Calculated properties

* EuO (Fm-3m): AM05 net magnetization 3.45 Bohr magnetons per atom [observed: saturation moment per atom = 3.4 μB (rock-salt)]
* awaruite (FeNi3): rev-vdW-DF2 V/N 10.9 Å3/atom [observed: volume = 11.14 Å³/atom (diffraction)]
* red bronze KMo3O9 (C2/m): DFT (r2SCAN) formation energy per atom -2.17 eV/atom
* Cs (Im-3m): revPBE+D3 V/N 117.9 Å3/atom [observed: volume = 111.66 Å³/atom (78 K, diffraction)]
* chalcostibite CuS2Sb (Pnma): BLYP (remark: the highest of several in any direction) longitudinal-optical (LO) phonon frequency at the Brillouin zone center 317 cm-1
* cubic Fe3O4: optB88-vdW (remark: the same as without the splitting, since it is a metal in optB88-vdW) highest Γ phonon frequency (with NAC) 611 cm-1
* wolframite-type MgO4W (P2/c): DFT (PBE) V/N 11.3 Å3/atom [observed: volume = 11.00 Å³/atom (diffraction)]
* perovskite F3MnRb (Pm-3m): r2SCAN+D3, with HSE06's ε∞ total (electronic + ionic) dielectric constant 7.8 [observed: static permittivity = 9.02 (300 K, from infrared reflection analysis, infrared reflectivity)]
* brunogeierite (Fe2GeO4): HSE06+D3 (remark: D3 may have made this false) unit-cell edge length a 8.373 Å [observed: a = 8.411 Å (spinel, normal spinel)]
* hexagonal O10P4: DFT (PBEsol) (remark: it relaxed far from the starting structure) unit-cell edge length a 11.280 Å, lattice parameter c 13.814 Å [observed: a = 10.29, c = 13.35 Å]
* layered LiO2V (R-3m): DFT (PBE) spin moment at the V site 1.23 μB
* B27-BTi: MS2 unit-cell edge length a 6.099 Å, cell length b 3.038 Å, lattice parameter c 4.542 Å [observed: a = 6.12, b = 3.06, c = 4.56 Å (diffraction, on the paper's own axes)]
* O6RbTe2Y (Pnma): HSE06, corrected for spin-orbit coupling computed band gap Eg 4.47 eV
* AlB2-type B2Ti: r2SCANh aggregate shear modulus 274 GPa, tensile modulus (isotropic) 614 GPa, isotropic Poisson's ratio 0.119, C11 695 GPa, C12 70.6 GPa, C13 108 GPa [observed: shear modulus = 249 GPa (ceramic), Young's modulus = 565 GPa (polycrystal, 293 K, evaluated trend of published measurements), Poisson's ratio = 0.11 (polycrystal), C11 = 690 GPa (hexagonal, single crystal, 298 K), C12 = 48.98 GPa (single crystal, 300 K), C13 = 95.25 GPa (single crystal, 300 K)]
* In2O16Rb2Te6 (P-1): HSEsol formation energy per atom -1.31 eV/atom
* orthoferrite FeO3Sm: LAK V/N 12.0 Å3/atom [observed: volume = 11.63 Å³/atom (diffraction)]